Calculated properties

rMS-RPBEl predicts that PtNiSi (space group P4/nmm) has an average volume per atom of 12.6 Å^3/atom.
DFT-PBEsol predicts that V<sub>7</sub>Mn (space group I4/mmm, No. 139) has an average volume per atom of 12.5 Å^3/atom.
DFT-PBEsol gives Pt2Ni (space group P-3m1) an average volume per atom of 13.7 Å^3/atom.
DFT-PBEsol predicts that SrRhIrGe<sub>2</sub> (space group I-4m2, No. 119) (+0.5% biaxial strain in the (110) plane) has an average volume per atom of 18.8 Å^3/atom.
r2SCAN+rVV10 predicts that Pt6In8Si (space group R-3) has an average volume per atom of 19.3 Å^3/atom.
DFT-HSE06 gives IrCuO<sub>4</sub> (space group Cmmm, No. 65) an average volume per atom of 10.3 Å^3/atom.
DFT-PBEsol predicts that Ti<sub>4</sub>VGe<sub>3</sub> (space group I4/mcm, No. 140) (-2.4% uniaxial strain along [110]) has an average volume per atom of 14.8 Å^3/atom.
DFT-r2SCAN predicts that Hf<sub>3</sub>TiC<sub>2</sub>S<sub>2</sub> (space group P3m1, No. 156) has an average volume per atom of 14.2 Å^3/atom.
DFT-PBEsol gives Ti2Si2O7 (space group C2/m) an average volume per atom of 10.9 Å^3/atom.
DFT-PBEsol predicts that Ir<sub>8</sub>Te<sub>5</sub>S<sub>7</sub> (space group P1, No. 1) (-2.4% biaxial strain in the (001) plane) has an average volume per atom of 17.8 Å^3/atom.
DFT-r2SCAN gives Ir2Ni (space group P-3m1) (+0.75% biaxial strain in the (11-20) plane) an average volume per atom of 13.3 Å^3/atom.
DFT-PBEsol gives Sn<sub>3</sub>Si<sub>3</sub>C<sub>4</sub>Ge<sub>2</sub> (space group Cm, No. 8) an average volume per atom of 16.4 Å^3/atom.
DFT-PBEsol gives Cu2GeO3 (space group Cc) an average volume per atom of 12.2 Å^3/atom.
rev-vdW-DF2 predicts that ScGeSbSe<sub>4</sub> (space group R3m, No. 160) (-0.8% biaxial strain in the (0001) plane) has an average volume per atom of 24.7 Å^3/atom.
DFT-r2SCAN predicts that CdHg<sub>2</sub>Zn<sub>2</sub>Se<sub>5</sub> (space group R3m, No. 160) has an average volume per atom of 26.6 Å^3/atom.
DFT-r2SCAN predicts that pyrochlore-type In<sub>2</sub>Si<sub>2</sub>O<sub>7</sub> (-1% biaxial strain in the (001) plane) has an average volume per atom of 9.4 Å^3/atom. In experiments on unstrained In2Si2O7 (C2/m), the volume is 11.89 Å³/atom (300 K, diffraction).